First-principles data

MACE-MPA-0 (machine-learned potential) run on Ti3CoPd2Ge3 [Amm2, No. 38] finished: VRH shear modulus G = 64.98 GPa, VRH Young's modulus = 170.7 GPa
MACE-MPA-0 (machine-learned potential) run on SnSi5C2 [Cm, No. 8], biaxial ε∥ = +3%, (001) plane finished: V/N = 17 Å^3/atom
PBE run on HfO2 [Pa-3, No. 205] (remark: without LO-TO splitting) finished: highest optical phonon frequency at Γ = 672 cm⁻¹; vs observed: HfO2 (P21/c): highest zone-centre phonon = 773 cm⁻¹ (Raman scattering)
LDA run on CdAlS2F [P4/mmm, No. 123], at the lattice parameters of PbAlS2F finished: mean density of states in a window of roughly ±0.2 eV centred on EF = 0.199 states/eV per atom, VRH shear modulus G = 38.69 GPa, VRH Young's modulus = 98.47 GPa, elastic constant C11 = 132.7 GPa, elastic constant C12 = 70.79 GPa, elastic constant C13 = 19.16 GPa